{"compound": "C₁₆H₁₂N₈Se₂", "space_group": "#2", "method": "rVV10", "mean atomic volume [Å^3/atom]": 11}
{"compound": "Cd₃Mg₃S₂Te₄", "space_group": "#156", "method": "PET-OMat-S (machine-learned potential)", "mean atomic volume [Å^3/atom]": 32}
{"compound": "TiFe₂CoNi", "space_group": "#99", "method": "PET-OMat-S (machine-learned potential)", "mean atomic volume [Å^3/atom]": 12}
{"compound": "wolframite-type NiMoO₄", "space_group": "#13", "method": "PBEsol", "mean atomic volume [Å^3/atom]": 10}
{"compound": "Ag4SeF2", "space_group": "P2/m", "method": "SevenNet-l3i5 (machine-learned potential)", "mean atomic volume [Å^3/atom]": 20}
{"compound": "Sr₂HfSbO₆", "space_group": "#14", "method": "MACE-MPA-0 (machine-learned potential)", "mean atomic volume [Å^3/atom]": 14}
{"compound": "LaAlO", "space_group": "#129", "system": "+2% (001) biaxial strain", "method": "PET-OMat-S (machine-learned potential)", "mean atomic volume [Å^3/atom]": 23}
{"compound": "TlBr₂I", "space_group": "#194", "method": "PBEsol", "mean atomic volume [Å^3/atom]": 47}
{"compound": "Ca₆Pt₂Au", "space_group": "#162", "method": "r²SCAN", "mean atomic volume [Å^3/atom]": 32}
{"compound": "Cr₄Zn₂CS", "space_group": "#164", "method": "r²SCAN", "remark": "not the ground state; doubtful: it relaxed to a cell whose proportions differ from the given one's by over 8%", "mean atomic volume [Å^3/atom]": 13}
{"compound": "LiOsSb₂O₆", "space_group": "#146", "method": "PBEsol", "mean atomic volume [Å^3/atom]": 12}
{"compound": "Ca₃CoO₆", "space_group": "#225", "method": "r²SCAN", "mean atomic volume [Å^3/atom]": 12}
{"compound": "ZnMoF6", "space_group": "I4/mmm", "method": "r²SCAN", "mean atomic volume [Å^3/atom]": 16}
{"compound": "Nb₃Ga₂", "space_group": "#127", "method": "r²SCAN", "mean atomic volume [Å^3/atom]": 17, "observed": "volume 16.77 Å³/atom (diffraction)"}
{"compound": "ordered Hf₀.₅Ti₀.₅Zn₂Al₃", "space_group": "#121", "method": "PET-MAD-S 1.6 (machine-learned potential)", "mean atomic volume [Å^3/atom]": 17}
{"compound": "SrMoF₆", "space_group": "#225", "method": "MS-B86bl", "mean atomic volume [Å^3/atom]": 22}
{"compound": "Ta₂NbW₈", "space_group": "#12", "method": "r²SCAN", "mean atomic volume [Å^3/atom]": 16}
{"compound": "Ba3NiRu2Ir3As6", "space_group": "F222", "method": "r²SCAN", "mean atomic volume [Å^3/atom]": 21}
{"compound": "C₁₂H₄I₄O₂S₄", "space_group": "#2", "system": "at a pressure of 3 GPa", "method": "HSE06+D3(BJ)", "mean atomic volume [Å^3/atom]": 14, "observed": "C12H4I4O2S4 (P-1) at ambient pressure: volume 17.76 Å³/atom (300 K, diffraction)"}
{"compound": "Ca5PdAg4", "space_group": "P4/mmm", "system": "+0.5% uniaxial strain along [100]", "method": "r2SCAN+SOC", "mean atomic volume [Å^3/atom]": 24}
{"compound": "ordered Sn₀.₅Ge₀.₂₅Si₀.₂₅", "space_group": "#187", "method": "r²SCAN", "mean atomic volume [Å^3/atom]": 28}
{"compound": "Ga4NP3", "space_group": "P3m1", "method": "PBEsol", "mean atomic volume [Å^3/atom]": 18}
{"compound": "Ni3Fe2Co3", "space_group": "Pm", "method": "MEAM (force field)", "mean atomic volume [Å^3/atom]": 11}
{"compound": "Ta₇Co", "space_group": "#200", "system": "-0.75% (001) biaxial strain", "method": "EAM (force field)", "mean atomic volume [Å^3/atom]": 18}